DFT results

Calculations on K4HgAs2 (R-3m) with r2SCAN yield a magnetization M of 0.00 μB per atom. Calculations on NaFeF3 (Pnma) with r²SCAN+rVV10 yield an atomic volume of 11.8 Å^3/atom. In the lab, NaFeF3 (Cmcm) shows a volume of 11.95 Å³/atom (300 K, diffraction). Calculations on AuNiFe₆ (I4/mmm, tetragonal) with r2SCAN yield a magnetization M of 2.25 μB per atom. Calculations on Mg3Ag8Ga5 (I4/mmm) (no spin) with r2SCAN yield an enthalpy of formation of -0.05 eV per atom. Calculations on OsCrO₄ (I4₁md, tetragonal) with r²SCAN+U yield an energy of the lowest non-ferromagnetic order relative to the ferromagnetic state of -54 meV per magnetic atom. Calculations on chalcopyrite CuAlSe2 (I-42d) with PBE yield a calculated energy band gap of 0.84 eV. Experimentally, CuAlSe2 (I-42d) has a band gap of 2.7 eV. With r2SCAN, we obtain for HgNa₃ (Fm-3m, cubic) a crystal density of 4.05 g cm⁻³, an E_hull (compound itself excluded from the hull) of 19 meV/atom, an atomization energy per atom of 1.05 eV per atom and a total DOS at the Fermi energy of 0.42 per eV per atom. In experiments on HgNa3 (α, Na3As type, P63/mmc), the density is 3.56 g/cm³ (307 K, X-ray density from lattice parameters). Calculations on Tl₂Te₃ (C2/c, monoclinic) with HSEsol yield a magnetization M of 0.00 μB per atom.